Computed values

r²SCAN run on Cr-Al compound CrAl3 (C2/m) finished: avg. Bader charge (Cr) = -0.29 e, avg. Bader charge (Al) = 0.10 e
r2SCAN+U run on actinium neptunium oxide (Ac5Np2O12) (P1) finished: shortest Np–O bond length = 2.05 Å, shortest Ac–O bond length = 2.52 Å
r²SCAN run on Mg-Rh-In compound Mg11Rh4In9 (Cmmm) finished: unscreened plasma frequency = 4.19 eV, rms electron group velocity at EF = 6.01 ×10⁵ m/s, resistivity–mean free path product (ρλ) = 18.7 ×10⁻¹⁶ Ω m², minimum plasma energy ħω_p = 3.40 eV, ħω_p (max) = 4.84 eV, resistivity–mean free path product along the best axis = 15.2 ×10⁻¹⁶ Ω m²
r²SCAN run on LaMg2H7 (P41212) finished: Mg quadrupolar coupling magnitude = 2.39 MHz, Mg NQR frequency ν_NQR (highest line) = 0.657 MHz
r²SCAN run on Sr3AgGa3 (C2/m) finished: Sr 4d partial density of states at the Fermi level per eV per Sr atom = 0.57, Ag 4d partial density of states at the Fermi level per eV per Ag atom = 0.068, Ga 4s partial density of states at the Fermi level per eV per Ga atom = 0.026, Ga 4p partial density of states at the Fermi level per eV per Ga atom = 0.93
r²SCAN run on AgInGa2 (P21/m) finished: number of 4d electrons per silver atom in filled states = 9.7, normalized first moment of the occupied Ag 4d projected density of states about EF = -5.62 eV, number of 5s electrons per indium atom in filled states = 1.3, normalized first moment of the occupied In 5s projected density of states about EF = -4.95 eV, number of 5p electrons per indium atom in filled states = 1.8, normalized first moment of the occupied In 5p projected density of states about EF = -3.80 eV
HSE run on YAgP2Se6 (P-31c) finished: theoretical smallest direct gap = 2.54 eV, theoretical energy gap including spin-orbit interaction = 2.38 eV
r²SCAN run on MgTiZn4 (Pmmm) finished: incompressibility = 88 GPa
r²SCAN run on Ca-Ag compound CaAg2 (Fd-3m) finished: cell volume per atom = 22.1 Å^3/atom [expt.: CaAg2 (Imma): volume = 23.05 Å³/atom (diffraction)]
r2SCAN+rVV10 run on C2H10CeCl3O3 (P-1) finished: number of 2p electrons per carbon atom in filled states = 3.0, mean energy of the filled carbon 2p states measured from the valence band edge = -6.86 eV, number of 2p electrons per oxygen atom in filled states = 4.6, mean energy of the filled oxygen 2p states measured from the valence band edge = -6.20 eV, number of 3p electrons per chlorine atom in filled states = 5.5, mean energy of the filled chlorine 3p states measured from the valence band edge = -3.63 eV
r2SCAN+rVV10 run on C28H34N8O8S2 (P-1) finished: principal EFG component Vzz at the S site = -1.60 ×10²¹ V/m², η of the EFG at S = 0.33, S quadrupolar coupling magnitude = 2.68 MHz, S NQR frequency ν_NQR (highest line) = 1.37 MHz
r²SCAN run on tungsten chromium boride (W2Cr3B4) (P21/c) finished: W 5d partial density of states at the Fermi level per eV per W atom = 0.56, Cr 3d partial density of states at the Fermi level per eV per Cr atom = 1.15, B 2p partial density of states at the Fermi level per eV per B atom = 0.075